compound  space group  case  theory  remark  result  experimental value
rhombohedral cadmium metastannate  -  biaxially strained by +1.5% in the (11-20) plane  DFT (PBEsol)  -  lattice parameter c 15.22 Å; calculated density 6.984 g/cm^3; avg. NN distance rNN 2.099 Å; smallest first-neighbour distance of cadmium 2.231 Å; longest center-to-vertex distance in the Cd coordination polyhedron 2.504 Å; lattice strain Δd/d0 of the (11-20) planes -1.354 %  unstrained CdSnO3 (ilmenite, R-3): a = 5.454, c = 14.968 Å; unstrained CdSnO3 (perovskite type, Pnma): density = 7.615 g/cm³ (X-ray cell volume)
Ba3Sc2S6  I4/mmm  -  PET-OMAD-S (machine-learned potential)  -  V/N 27 Å³ per atom  -
SnGa4Se7  Pc  under uniaxial strain of +1% in the [001] direction, other dimensions fixed  DFT (PBEsol)  -  ΔE vs. the undeformed cell 0.334 meV atom⁻¹; tension-positive uniaxial stress 0.536 GPa  -
ordered Ge0.75Si0.25  P-4m2  uniaxial strain ε = -1% along [001]  GFN1-xTB (tight binding)  without LO-TO splitting  highest-frequency Γ mode without LO–TO splitting 321 cm-1  -
1T-titanium diselenide  -  -  r2SCAN+rVV10  -  V/N 22 Å³ per atom  volume = 21.60 Å³/atom (diffraction)
bismuth sulfide  R-3m  -  PBE0@PBE  -  calculated energy band gap 1.6 eV  Bi2S3 (phase not stated): band gap = 1.3 eV (direct, approximate)
HfCrSb2  P-3m1  biaxially strained by +1% in the (0001) plane  DFT (PBEsol)  -  lattice strain Δd/d0 of the (0001) planes -1.326 %  -
Zn6CN2Te  Pmn21  biaxially strained by +2.4% in the (100) plane  DFT (PBE)  -  longest center-to-vertex distance in the Zn coordination polyhedron 2.061 Å; lattice strain Δd/d0 of the (100) planes -1.815 %  -
ordered W0.5Mo0.5  Cmmm  biaxially strained by -2% in the (100) plane  RPBE  -  density of states within about 0.2 eV of the Fermi energy 0.534 states/eV per atom  -
L10 PtPd  P4/mmm  biaxially strained by -1.5% in the (001) plane  rVV10  -  lowest optical phonon frequency at Γ (imaginary shown as negative) 130.6 cm-1  -
SrAgNiAs2  I-4m2  biaxially strained by +1% in the (001) plane  DFT (PBEsol)  -  density of states within about 0.2 eV of the Fermi energy 0.359 states/eV per atom; ΔE vs. the undeformed cell 1.015 meV atom⁻¹; mean in-plane normal stress in the tension-positive convention 0.944 GPa  -
CoNi2Al  R-3m  -  r2SCAN+rVV10  -  density of states within about 0.2 eV of the Fermi energy 0.809 states/eV per atom; mean Fermi speed 3.329 10⁵ m/s; spin polarisation near the Fermi level -57.89 %; largest local spin magnetic moment μ_spin 2.019 μ_B  -
ordered Ge0.5Si2Sn0.5C2  Imm2  -  DFT (PBE)  -  formation energy 0.1 eV per atom  -
InGaSe2  R3m  on the lattice of InGaS2  HSE06@PBE  -  calculated energy band gap 1.3 eV  -
Ba2ZrSnO6  Fm-3m  lattice parameters set to Ba2TiSnO6 values  r2SCAN0  -  calculated smallest direct gap 7.665 eV  unstrained BaZr0.5Sn0.5O3 (alloy, Pm-3m): band gap = 4.2 eV (UV-vis diffuse reflectance at room temperature)
CdTiPAs  R3m  biaxially strained by +2% in the (0001) plane  DFT-LDA  -  V/N 24 Å³ per atom  -
Dion–Jacobson layered perovskite CsLaNb2O7  -  uniaxial strain ε = -2% along [100]  DFT (PBE)  -  lattice parameter c 11.62 Å; calculated density 5.396 g/cm^3; avg. NN distance rNN 2.124 Å; smallest first-neighbour distance of oxygen 1.787 Å; longest center-to-vertex distance in the O coordination polyhedron 2.318 Å; mean transverse normal strain 0.485 %  unstrained CsLaNb2O7 (P4/mmm): a = 3.908, c = 11.16 Å (296 K, diffraction)
Al2BN3  -  freestanding sheet  DFT (PBEsol)  -  a 5.046 Å; avg. NN distance rNN 1.578 Å; thickness between the outermost atoms 0.000 Å; smallest first-neighbour distance of boron 1.467 Å; longest center-to-vertex distance in the B coordination polyhedron 1.467 Å  -
zinc metastannate  R32  biaxially strained by -1.2% in the (0001) plane  HSE06@PBE  -  calculated energy band gap 2.8 eV  ZnSnO3 (phase not stated): band gap = 3.5 eV (1e+20 carriers per cm³)
bismuth oxytelluride  I4/mmm  -  PET-MAD-S 1.6 (machine-learned potential)  -  G_VRH 34.36 GPa; E_Hill 88.97 GPa; c11 146.5 GPa; c12 60.65 GPa; c13 40.60 GPa; c33 95.17 GPa  -
GaAlS3  R-3  -  r2SCAN meta-GGA  -  hole conductivity effective mass (directional harmonic mean) 0.631 m₀  -
NbAg  P4/mmm  -  LAK  -  density of states within about 0.2 eV of the Fermi energy 0.908 states/eV per atom; mean Fermi speed 5.497 10⁵ m/s  -
Pt6Ge2Si  P-62m  -  r2SCAN meta-GGA  -  density of states within about 0.2 eV of the Fermi energy 0.192 states/eV per atom  -
Pb2ZrSnO6  Fm-3m  at 5 GPa  AM05  -  calculated energy band gap 2.5 eV  -